Within Stillinger-Weber (force field), CdZn₃S₃Se (R3m) (+3% shear strain between [0001] and [11-20]) (remark: without LO-TO splitting) is found to have a highest optical phonon frequency at Γ of 456 cm^-1.
CoPtGe (F4̄3m) was studied in DFT-PBEsol, where its K_0 equals 198 GPa.
Ga4BAs5 (I-4m2) (+2% uniaxial strain along [100], other dimensions held) was studied in GFN1-xTB (tight binding), where its lowest zone-center optical phonon frequency (negative if imaginary) equals 45.18 cm^-1.
Within DFT-HSE06, La₂NiTe (R3̄m) (on the lattice of La2PtTe) is found to have a lowest zone-center optical phonon frequency (negative if imaginary) of 52.12 cm^-1.
KNa₂P (Pmmn) was studied in PET-OMAD-S (machine-learned potential), where its lowest zone-center optical phonon frequency (negative if imaginary) equals 56.38 cm^-1.
CaZrTi₂O₇ (C2) was studied in DFT-r2SCAN, where its a-axis lattice constant equals 6.693 Å, its cell parameter along the b axis equals 9.113 Å, its c-axis length equals 5.162 Å, its crystal density equals 3.640 g cm⁻³, its average nearest-neighbor distance equals 1.886 Å and its cell angle beta (conventional cell) equals 100.7 degrees.
Ni2CuAgC8N8 (Amm2) was studied in rVV10 (remark: doubtful: the gap is so narrow that the bands may be crossed or inverted), where its computed E_gap equals 0.03 eV.
Mn₅Ir (C2/m) was studied in DFT-PBEsol (remark: not the ground state), where its volume per atom equals 11.1 A^3/atom.
Within HSEsol, orthorhombic OsB2 (Pmmn) is found to have a computed E_gap of 0.00 eV. Measurements on it find a band gap of 0 eV (orthorhombic, metallic, no gap).
K₃NbSe₄ (I4̄3m) was studied in DFT-r2SCAN, where its m_h* (harmonic average over directions) equals 1.036 m_0, its single-crystal elastic constant C11 equals 38.90 GPa, its single-crystal elastic constant C12 equals 5.29 GPa and its single-crystal elastic constant C44 equals -4.05 GPa.
Within DFT (LDA), Rb₃KSe₂ (P4̄m2) is found to have a m_e* of 0.30 m_0.
rock-salt InN (Fm-3m) (-2.4% biaxial strain in the (110) plane) was studied in DFT-PBEsol, where its volume per atom equals 12.2 A^3/atom. Experiment gives unstrained InN (P63mc) a volume of 15.39 Å³/atom (diffraction).
Al3BP3Sb (P3m1) was studied in DFT-PBEsol, where its lowest zone-center optical phonon frequency (negative if imaginary) equals 43.05 cm^-1.
Within HISS+SOC, GaAl3As2Sb2 (P3m1) (+2.25% shear strain between [0001] and [11-20]) is found to have a computed lowest direct bandgap of 0.516 eV, a strain energy of 1.358 meV per atom and a shear stress of 0.752 GPa.
Within DFT-PBEsol, CaZrTiPt₂ (I4̄m2) (remark: without LO-TO splitting) is found to have a highest optical phonon frequency at Γ of 266 cm^-1.
TaRu2Ti (Fm-3m) was studied in DFT-r2SCAN (remark: without LO-TO splitting), where its highest optical phonon frequency at Γ equals 223 cm^-1.
Within DFT-PBEsol, HgZnSSe (Cm) is found to have a m_h* (harmonic average over directions) of 0.115 m_0.
Within DFT-r2SCAN, Sc4As3Sb (Cmmm) is found to have a volume per atom of 21.8 A^3/atom.
Mg₃HgS₂Te₂ (P3m1) was studied in DFT-HSE06, where its m_e* equals 0.18 m_0.
La3CAs (Pm-3m) (on the lattice of La3CSb) was studied in LDA (VWN), where its computed E_gap equals 0.00 eV.
ZnTlAs₃O₆ (R3) was studied in DFT-r2SCAN (remark: without LO-TO splitting), where its highest optical phonon frequency at Γ equals 809 cm^-1.
Within DFT-r2SCAN, La₄PAsSb₂ (P2/m) (+1% uniaxial strain along [001], other dimensions held) is found to have a D(E) averaged from about 0.2 eV below to about 0.2 eV above E_F of 0.070 states/eV per atom, a strain energy of 1.086 meV per atom and a uniaxial stress σ (positive in tension) of 1.086 GPa.
TaIr₅ (Cmmm) (+0.75% biaxial strain in the (001) plane) was studied in mBEEF, where its volume per atom equals 14.2 A^3/atom.
half-Heusler MgAuSn was studied in DFT-PBEsol, where its volume per atom equals 22.1 A^3/atom. When it is measured, the volume is 21.95 Å³/atom (diffraction).